Calculated properties

We ran PBEsol on monoclinic cadmium tantalum vanadium oxide (CdTaVO6) in Cm and found that its E_form is -2.33 eV atom⁻¹.

When trigonal Ge4Si3C in P3m1 is calculated with PBEsol, the E_form is 0.34 eV atom⁻¹.

We ran PET-OMAD-S (machine-learned potential) on orthorhombic Tl2Ga2SeS3 in Pma2 and found that its E_form is -0.59 eV atom⁻¹.

When 1T-titanium diselenide is calculated with SevenNet-0 (machine-learned potential) (remark: doubtful: it includes the strain energy of another functional's geometry), the E_form is -1.11 eV atom⁻¹.

We ran PBE on cubic NaO3Br in P213 (remark: doubtful: it includes the strain energy of another functional's geometry) and found that its E_form is -0.55 eV atom⁻¹. As measured, it has a formation enthalpy of -0.6925 eV/atom (298.15 K, National Bureau of Standards evaluation of thermochemical measurements).

We ran LDA on orthorhombic GaBNSb in Pmn21 (remark: doubtful: it includes the strain energy of another functional's geometry) and found that its E_form is -0.06 eV atom⁻¹.

We ran PBE on Cd4SSe3 in Cm and found that its E_form is -0.62 eV atom⁻¹.

We ran PBE+D3(BJ) on a sheet of In6TeSSe4 in Cm (1 layer) and found that its E_form is -0.40 eV atom⁻¹.

We ran PBEsol on cubic Ga3BP4 in P-43m and found that its E_form is -0.29 eV atom⁻¹.

When tetragonal strontium zirconium hafnium oxide (Sr2ZrHfO6) in I4/m is calculated with PBE (remark: doubtful: it includes the strain energy of another functional's geometry), the E_form is -3.36 eV atom⁻¹.

When a sheet of Bi2Sb4Te9 in C2/m (1 layer) is calculated with LDA (remark: doubtful: it includes the strain energy of another functional's geometry), the E_form is -0.09 eV atom⁻¹.

When monoclinic SbVSe4 in P2/m is calculated with PBE+D3(BJ), the E_form is -0.39 eV atom⁻¹.

We ran PBE+D3(BJ) on monoclinic Sn4S3Se5 in Cm and found that its E_form is -0.42 eV atom⁻¹.

We ran MACE-MPA-0 (machine-learned potential) on cubic intermetallic Li3In in Fm-3m and found that its E_form is -0.25 eV atom⁻¹.

We ran PET-OMat-S (machine-learned potential) on Be3ZnS2Se2 in R3m and found that its E_form is -0.84 eV atom⁻¹.

We ran PET-OMat-S (machine-learned potential) on hexagonal intermetallic CaGa2 in P63/mmc and found that its E_form is -0.51 eV atom⁻¹. Experiment gives it a formation enthalpy of -116 kJ/mol (give or take 0.05, at 298 K, by liquid-gallium solution calorimetry).

When a 2D form of orpiment (arsenic(III) sulfide) in P21/c (1 layer) is calculated with LDA (remark: doubtful: it includes the strain energy of another functional's geometry), the E_form is -0.11 eV atom⁻¹.

We ran PBEsol on α-zinc diphosphide and found that its E_form is -0.24 eV atom⁻¹. Measurements on it find a formation enthalpy of -101.7 kJ/mol (tetragonal, 298 K).

We ran SevenNet-0 (machine-learned potential) on orthorhombic HfSiSn2O8 in Immm and found that its E_form is -2.31 eV atom⁻¹.

We ran PBEsol on D1a MoNi4 and found that its E_form is -0.10 eV atom⁻¹.

We ran PBE on trigonal BaTaSbO6 in P312 (remark: doubtful: it includes the strain energy of another functional's geometry) and found that its E_form is -2.43 eV atom⁻¹.

When orthorhombic HfPtS2Se2 in Imm2 is calculated with r²SCAN (remark: doubtful: it includes the strain energy of another functional's geometry), the E_form is -0.98 eV atom⁻¹.

We ran PBEsol on tetragonal hafnium titanium nitride (HfTi2N3) in I4/mmm and found that its E_form is -1.94 eV atom⁻¹.

We ran PBE+D3(BJ) on a 2D form of monoclinic WSTe in Pm (1 layer) and found that its E_form is -0.26 eV atom⁻¹.